C11H6ClO3P (P-1): calculated and measured properties

### Volume
| source | value | notes |
|---|---|---|
| LDA | 10.25 Å³/atom | calculated |
| r2SCAN+rVV10 | 10.97 Å³/atom | calculated |
| PET-MAD-S 1.6+D3(BJ) (machine-learned potential) | 11.2 Å³/atom | calculated |
| rVV10 | 11.09 Å³/atom | calculated |
| r2SCAN+D3(BJ) | 11.11 Å³/atom | calculated |
| lab | 11.48 Å³/atom | 143 K, diffraction |